Calculated properties

[PBEsol] TaTi3Si4 (Pmmm), +1% uniaxial strain along [001]: lattice parameter a = 3.538 angstrom, b lattice parameter = 4.297 angstrom, unit-cell parameter c = 7.633 angstrom, density ρ = 6.253 g/cm^3, average nearest-neighbor distance = 2.594 angstrom, min. Si–1NN distance = 2.575 angstrom
[rev-vdW-DF2] ordered Sn0.5Ge0.5Se0.5Te0.5 (Pm), +1.6% uniaxial strain along [010]: d_max from Te to its first coordination shell = 3.519 angstrom, mean ε_trans = -0.581 %
[PBE] FePt2Ni (P4/mmm) (remark: not the ground state): net magnetic moment μ = 1.20 Bohr magnetons per atom
[MACE-MPA-0 (machine-learned potential)] B2 RuAl (Pm-3m), -1.2% biaxial strain in the (001) plane: average volume per atom = 13.4 Å³/atom; vs observed: unstrained RuAl (Pm-3m): volume 13.39 Å³/atom (diffraction)